Y2MoO6 in C2/c by r2SCAN meta-GGA => energy of the cheapest swap of two unlike atoms 2.51 eV
trigonal CaLaNi2Ge2 in P-3m1 by r2SCAN meta-GGA (remark: the magnetic order is undecided) => net moment 0.00 μB/atom
monoclinic Ra3LaO4 in C2/m by DFT (PBEsol) => density 8.79 g/cm³, energy above competing phases 52 meV/atom, states at Fermi level 0.25 per eV per atom
monoclinic K2AuHg(2 0 -1) slab in P21/m by r2SCAN meta-GGA => work function 2.10 eV
CuPt-ordered InGaP2 in R3m by r2SCAN meta-GGA => energy of formation -0.41 eV/atom
orthorhombic ordered Hf0.5Ti1.5N(0 1 3) slab in Amm2 by r²SCAN+rVV10 => surface energy 2.64 J/m2
tetragonal Co4Rh(1 0 0) slab in I4/m by r2SCAN meta-GGA => surface energy 2.52 J/m2
monoclinic Na2PbNiO4(1 1 1) slab in P2/m by RPBE (remark: relaxed again to a volume 9% larger than its try's) => adsorption energy of O by RPBE 2.96 eV, adsorption energy of Cl by RPBE -0.46 eV, adsorption energy of O less that of Cl by RPBE 3.42 eV
orthorhombic Zr4BN3(2 0 1) slab in Cmmm by r2SCAN meta-GGA => adsorption energy of whole H2 in r2SCAN -0.19 eV
orthorhombic Rb2AgNbS4 in Fddd by r2SCAN meta-GGA => volume 30.2 Å³/atom; vs expt.: volume = 29.60 Å³/atom (diffraction)
Sr7Al12WO24Se2 in Cm by r2SCAN meta-GGA => theoretical band gap 1.15 eV
beta-silver metavanadate in Cm by the study of doping limits (r²SCAN, against HSE06's band edges) => n-type doping limit below the conduction-band bottom 0.78 eV